Q: What does DFT (LDA) give for a neutral Sb vacancy (next to 1 Al, 1 Ga and 2 In) in InGaAlSb3 in Cm (36-atom cell, from the pure elements) (remark: doubtful: it includes the strain energy of another functional's geometry)?
A: The ΔEf is 2.8 eV.

Task: estimate the DFT (LDA) result for the point defect As_Se (site 1 of 3) in ordered In0.25Ga0.75Se0.75S0.25 in P3m1 (1 in 12) (remark: doubtful: it includes the strain energy of another functional's geometry).
Answer: energy of substitution 1.4 eV

Q: What does DFT (LDA) give for gamma-GaSe?
A: The theoretical largest energy gap near the Fermi level is 0.547 eV and the theoretical gap between the highest occupied and lowest unoccupied levels is 0.547 eV.
Experimentally, GaSe (R3m) has a band gap of 2.01 eV (295 K, photoluminescence peak).

Task: estimate the DFT (LDA) result for a sheet of AlIn3Se4 in P1 (4 layers) (remark: doubtful).
Answer: ionisation energy 5.4 eV

Task: estimate the PET-MAD-S 1.6+D3(BJ) (machine-learned potential) result for ordered BiSbSe1.5Te0.5S in Pm.
Answer: compression modulus 34 GPa

Task: estimate the rev-vdW-DF2 result for a sheet of α-GeSe in Pnma (2 layers).
Answer: mean distance to the closest neighbouring atom 2.555 Å, thickness d from the bottommost to the topmost atom 8.126 Å and average spacing between adjacent layers 5.545 Å

Q: What does DFT-PBE give for tetragonal WO3 in P4/ncc?
A: The unit-cell edge length a is 5.320 Å and the unit-cell edge length c is 7.993 Å.
As measured, it has a = 5.288, c = 7.863 Å (diffraction).

Task: estimate the DFT-PBE result for the neutral point defect N_i in intermetallic Ti2CuAl in Pmmm (32-atom cell).
Answer: maximum change in position of a host atom 0.102 Å

Q: What does DFT (r2SCAN) give for the neutral point defect Sn_i in ordered Sn0.25Ge0.75 in Pmn21 (32-atom cell, Sn-rich)?
A: The ΔEf is 2.9 eV.

Q: What does DFT (LDA) give for the neutral point defect v_N in willemite-II Si3N4 (28-atom cell, N-rich) (remark: doubtful: it includes the strain energy of another functional's geometry)?
A: The ΔEf is 6.2 eV.

Task: estimate the DFT (r2SCAN) result for the (0 1 0) face of titanium palladium silicide TiPdSi2 in Pmc21 (4.8 Å film).
Answer: ionisation energy 4.7 eV

Task: estimate the PBE+D3(BJ) result for the neutral point defect Nb_W (site 1 of 2) in niobium tungsten molybdenum sulfide NbW2MoS8 in P3m1 (36-atom cell, from the pure elements).
Answer: ΔEf -0.7 eV

Task: estimate the DFT (LDA) result for Nb3CN2 in I4/mmm (remark: doubtful: it includes the strain energy of another functional's geometry).
Answer: ΔEf -1.2 eV/atom

Task: estimate the PBE+D3(BJ) result for Bi3SbTe6 in Cm.
Answer: V/N 33 A^3/atom

Q: What does DFT (r2SCAN) give for N substituting for C (next to 1 Si) in HfSiC2 in P3m1 (1 in 16)?
A: The unit-cell edge length a is 3.310 Å, the unit-cell edge length c is 10.95 Å, the mean distance between the dopant and the closest atom is 1.795 Å and the volumetric strain based on volume per atom is -0.778 %.

Task: estimate the DFT (r2SCAN) result for the neutral point defect v_As in ordered TaAs0.5P0.5 in Imm2 (36-atom cell, from the pure elements).
Answer: ΔEf 4.1 eV